Computed values

Calculations on Cu2AgSnP7 (P2_1/m, #11) with r2SCAN meta-GGA yield a rigidity modulus of 48 GPa and a modulus of elasticity in tension of 118 GPa.
Calculations on HfNb3O6 (R-3, #148) with HSE06 hybrid DFT yield a magnetization M of 0.00 μ_B/atom.
With r²SCAN+rVV10, we obtain for SrO2 (Pa-3) a magnetization M of 0.00 μ_B/atom.
Calculations on RhPS (Pbca, #61) with HSE06 hybrid DFT yield a computed E_gap of 2.03 eV.
Calculations on Lu3ZnAs3Te (I-43m) with r2SCAN meta-GGA yield a magnetization M of 0.00 μ_B/atom.
Calculations on KBiTeSe (R3m, #160) with r²SCAN+rVV10 yield an average volume per atom of 33.1 Å^3/atom.
Calculations on AlSi8As (R3m, #160) with r²SCAN+rVV10 yield an average volume per atom of 20.6 Å^3/atom.
With Boltzmann equation in r²SCAN+U, with Li's mass set to 65, we obtain for LiCo4AlO8 (F-43m, #216) (temperature: 300, mass of: Li, mass: 65.0) a Tr(κph)/3 at T = 300 K from the phonon Boltzmann equation at the r2SCAN+U level, with one atomic species assigned a different mass of 43.54 W/m-K, a lattice thermal conductivity along the most conductive direction at 300 K from the Boltzmann transport equation (r2SCAN+U, atomic mass of one element changed) of 43.54 W/m-K, a lattice thermal conductivity along the least conductive direction at 300 K (BTE, r2SCAN+U, atomic mass of one element modified) of 43.54 W/m-K, a κL,max/κL,min at 300 K with the mass of one element modified (r²SCAN+U, BTE) of 1.00, an average κL without isotope scattering at 300 K (r2SCAN+U BTE, one element's mass changed) of 46.97 W/m-K and an average phonon linewidth-to-frequency ratio at 300 K from the r2SCAN+U Boltzmann transport equation with the mass of one element modified of 0.29 %.
With HSE06, with r²SCAN's spin-orbit correction, we obtain for magnesium indium telluride (MgIn2Te4) (I-4, #82) (wavelength: 430, thickness: 400, diameter: 20, bias: 0.8, gap: HSE06, bands: semilocal) a computed band gap energy Eg of the photodiode material of 1.75 eV.
Calculations on Mg4RhZn (I422) with r²SCAN-L yield an average volume per atom of 18.4 Å^3/atom.
Calculations on Ba3Al2Sb4 (Pnma, #62) (temperature: 900, doping: 19) with r2SCAN meta-GGA yield an n-type complexity factor Nv*K* at 900 K and n = 10¹⁹ cm⁻³ of 0.7, a best-to-worst-axis S²σ ratio at 900 K, at the electron concentration that maximises the best-axis S²σ of 1.9, a hole Fermi-surface complexity factor (carrier density 10¹⁹ cm⁻³, T = 900 K) of 0.7, a p-type PF_best/PF_worst at 900 K and the optimal doping for the best axis of 9.0 and a two-signed thermoelectric power at T = 900 K of -36 uV/K.
With HSE06 hybrid DFT, we obtain for Cs2PbSi (P-42c, #112) a computed E_gap of 1.31 eV.
With r2SCAN meta-GGA, we obtain for KTlRe2O8 (P1) an E_form of -1.84 eV atom⁻¹.
Calculations on yttrium hafnate pyrochlore with r2SCAN meta-GGA yield a bulk elastic modulus of 182 GPa.
Calculations on magnesium tin nitride (MgSnN2) (Pmc2_1, #26) with r²SCAN+rVV10 yield an average volume per atom of 13.8 Å^3/atom.
With an optimally tuned hybrid (PBE-based, with a spin-orbit correction), we obtain for lanthanum oxytelluride (La2O2Te) (I4/mmm, #139) an offset of the lowest direct gap above the band gap, calculated with the optimally tuned hybrid of 0.17 eV.
With r2SCAN meta-GGA, we obtain for SrAs2O6 (P-31m, #162) a rigidity modulus of 66 GPa and a modulus of elasticity in tension of 168 GPa.
With PBEsol, for the best-conducting or the mean polarisation, we obtain for W6O15N (Pm, #6) (wavelength: 555, thickness: 200) a lowest plasmon energy for the electric field along the most conductive direction or averaged over directions of 2.07 eV.
Calculations on MgAl2SiAs4 (I-4, #82) with r2SCAN meta-GGA yield a bulk elastic modulus of 71 GPa.
With r2SCAN meta-GGA, we obtain for Sc7Ni2Ga (P4_2/nmc, #137) a bulk elastic modulus of 77 GPa.
With Boltzmann equation in PET-MAD, on a structure that the potential relaxed and DFT didn't, we obtain for Mg2InPS2 (Imm2) (temperature: 300) a ratio of coherences' conductivity κC to total lattice thermal conductivity at 300 K (Boltzmann equation, machine-learned force field) of 1.00 %, a four-phonon scattering fraction for heat-carrying phonons at 300 K (BTE, MLIP) of 8.0 %, a phonon mean free path at 50% cumulative lattice thermal conductivity at 300 K (BTE, machine-learning potential) of 121.7 nm, a MLIP lattice thermal conductivity in the a direction at 300 K from the phonon BTE of 20.99 W/m-K, a lattice thermal conductivity along the b axis at 300 K from the Boltzmann transport equation with a machine-learning potential of 12.86 W/m-K and a lattice thermal conductivity along the c axis at 300 K (BTE, MLIP) of 12.89 W/m-K.
With HSE06 hybrid DFT, we obtain for Sn18Ge5 (I-43m, #217) a computed lowest direct bandgap of 0.46 eV.
Calculations on Li7Nb8O24 (P1, #1) with r2SCAN meta-GGA yield a bulk elastic modulus of 109 GPa.
Calculations on La2SnSe (P4/mmm, #123) with anisotropic Eliashberg theory in r²SCAN yield an anisotropic Eliashberg Tc (r2SCAN) of 0.0 K.
Calculations on MgInBr3 (R-3, #148) with r²SCAN+rVV10 yield a density of 3.99 g/cc and a cohesive energy (E_coh) of 3.04 eV atom⁻¹.
Calculations on HgZnBe2Te4 (I-4, #82) with r²SCAN+rVV10 yield a density of 6.23 g/cc, a formation energy with respect to competing phases of 15 meV atom⁻¹ and a cohesive energy (E_coh) of 2.90 eV atom⁻¹.
Calculations on ScZrN (P-6m2, #187) with r2SCAN meta-GGA yield an average volume per atom of 15.9 Å^3/atom.
With HSE06 hybrid DFT, we obtain for lanthanum scandate (LaScO3) (R3c, #161) a computed lowest direct bandgap of 5.87 eV and a computed band gap including spin-orbit coupling of 5.87 eV. Experimentally, LaScO3 (Pnma) has a band gap of 6.0 eV (onset of optical conductivity).
Calculations on LaPd3Se4 (Pm-3n, #223) with r²SCAN, Reuss's bound at 300 K yield a bulk modulus (Reuss bound) at 300 K calculated with r²SCAN of 88.4 GPa.
Calculations on Cs2RbKHf2Mo2N8 (P2_1, #4) with HSE06 hybrid DFT yield a computed lowest direct bandgap of 2.87 eV and a density of 5.36 g/cc.
Calculations on Ti2Nb2In (I4/mmm, #139) with r2SCAN meta-GGA yield an E_form of -0.17 eV atom⁻¹.
With r²SCAN+rVV10, we obtain for ScHf3Zr2CuTe2 (Amm2, #38) a density of 9.54 g/cc, a formation energy with respect to competing phases of 34 meV atom⁻¹, a cohesive energy (E_coh) of 5.63 eV atom⁻¹ and an electronic DOS g(EF) of 0.59 per eV per atom.